Calculated properties

compound  symmetry  case  method  remark  result  experiment
AlGaNP  P3m1, #156  -2.25% [112̄0] uniaxial strain, lateral dimensions fixed  PBEsol  -  strain energy per atom 4.338 meV atom⁻¹; uniaxial stress (tension positive) -4.360 GPa  -
SrZnInAl2  Imm2  -  HISS  -  atomic volume 22.6 Å3/atom  -
ordered CaCuSi₀.₅Ge₀.₅  P6̄m2, #187  -  SevenNet-0 (machine-learned potential)  -  formation energy -0.43 eV per atom  -
Pd8Te  I4/mmm  +2% uniaxial strain along [001]  GFN1-xTB (tight binding)  -  strain energy per atom 0.780 meV atom⁻¹; uniaxial stress (tension positive) 1.292 GPa  -
PdNiInSn  F-43m  -  PBEsol  -  formation energy -0.26 eV per atom  -
In₆Ir  P4/mmm, #123  -  HSE06  -  atomic volume 24.0 Å3/atom  -
Ga₂CuLiSe₂S₂  C2, #5  -2.4% biaxial strain parallel to (010)  r²SCAN  without LO-TO splitting  highest optical phonon frequency at Γ 426 cm-1  -
BiCa₂SbO₆  R3, #146  -  PBEsol  -  Voigt–Reuss–Hill shear modulus 52.10 GPa; VRH Young's modulus 136.8 GPa; elastic stiffness constant C11 218.6 GPa; elastic stiffness constant C12 108.8 GPa; elastic stiffness constant C13 86.81 GPa; elastic stiffness constant C33 138.8 GPa  -
MgBaTe₂  P4/mmm, #123  -  WC  doubtful: it includes the strain energy of another functional's geometry  ΔE_mix vs. Fm3̄m BaTe and Fm3̄m MgTe 230.2 meV atom⁻¹  -
LuCsSeTe  R3m, #160  -  PBEsol  -  harmonic mean of the directional hole effective masses 0.402 m_0; Voigt–Reuss–Hill shear modulus 19.47 GPa; VRH Young's modulus 49.08 GPa; elastic stiffness constant C11 58.22 GPa; elastic stiffness constant C12 20.83 GPa  -
B₂NP  P4̄m2, #115  +2% biaxial strain parallel to (001)  r²SCAN  -  atomic volume 9.0 Å3/atom  -
CsBrI₂  R3̄m, #166  -  vdW-DF-cx  -  electron effective mass m* 0.65 m_0  -
Pt₃SrSi₂  P6/mmm, #191  -  rSCAN  -  atomic volume 17.8 Å3/atom  -
BiInK₂I₄Br₂  P1, #1  -  LDA  -  formation energy -1.25 eV per atom  -
ordered Cs₀.₂K₀.₄Rb₀.₄F  C2/m, #12  -3% uniaxial strain parallel to [001]  r²SCAN  -  longest K–X distance (X = first-shell neighbor) 2.794 Å; avg. transverse strain εT 1.075 %  -
MnAu5  P-62m  +2.25% shear strain between [0001] and [1-100]  PBEsol  -  wavenumber of the lowest-lying optical phonon at the Brillouin zone centre (negative if imaginary) 52.15 cm-1  -
Zn₂CuAg  P6₃/mmc, #194  -  r²SCAN  -  DOS within ~0.2 eV of EF 0.348 states/eV per atom  -
Mg₂AsN₃  Cmc2₁, #36  -  PET-OMAD-S (machine-learned potential)  -  Voigt–Reuss–Hill shear modulus 66.60 GPa; VRH Young's modulus 171.3 GPa; Poisson's ratio νH in the Hill approximation 0.286; longitudinal sound velocity vl (polycrystalline) 7.688 km/s; polycrystalline transverse sound velocity 4.209 km/s; Debye characteristic temperature from elastic data 607.1 K  -
CuYS₂  P3m1, #156  -  HSE06  -  atomic volume 20.6 Å3/atom  CuYS2 (Pnma): volume 21.06 Å³/atom (diffraction)
C₂MgN₂S₂  P2₁/c, #14  -  OFR2  -  electron effective mass m* 1.23 m_0  -
SnIn₂S₅  P1, #1  lattice parameters set to In₂SnSe₅ values  HISS  -  calculated band gap 2.98 eV  -
Ni₄PtZr  F4̄3m, #216  2.5 GPa  LDA  -  DOS within ~0.2 eV of EF 1.010 states/eV per atom  -
CuHf₃Mg₂  P4/mmm, #123  -  HSE06  doubtful: it includes the strain energy of another functional's geometry  formation energy 0.18 eV per atom  -
Ru4GeSi  P4/mmm  -  PET-OMat-S (machine-learned potential)  -  atomic volume 15.4 Å3/atom  -
Zn₂NbTi  P4/mmm, #123  -  PBEsol  -  wavenumber of the lowest-lying optical phonon at the Brillouin zone centre (negative if imaginary) 151.8 cm-1  -
B₄NP₂As  Pm, #6  -  GFN1-xTB (tight binding)  without LO-TO splitting  highest optical phonon frequency at Γ 857 cm-1  -
stannite-type copper zinc germanium sulfide  -  -  PBEsol+D3(BJ)  -  atomic volume 17.9 Å3/atom  -
YRbTe₂  R3m, #160  -  PBEsol  -  wavenumber of the lowest-lying optical phonon at the Brillouin zone centre (negative if imaginary) 63.58 cm-1; mean electronic dielectric constant ε∞ 6.775; n_avg (long-wavelength limit, mean over directions) 2.603  -
N₂S₃O  Cc, #9  -  LDA  -  calculated lowest direct bandgap 2.288 eV  -
GaZr₃  Pm3̄n, #223  -  LDA  -  formation energy -0.36 eV per atom  -
ZnNiPtTi  I4̄m2, #119  -2.25% uniaxial strain parallel to [100]  LDA  -  average vF 1.566 10⁵ m/s; strain energy per atom 1.406 meV atom⁻¹; uniaxial stress (tension positive) -1.554 GPa  -
Sn3CdZn2O6  P3m1  -  PBEsol  -  D_calc 6.182 g/cm^3; a 3.320 Å  -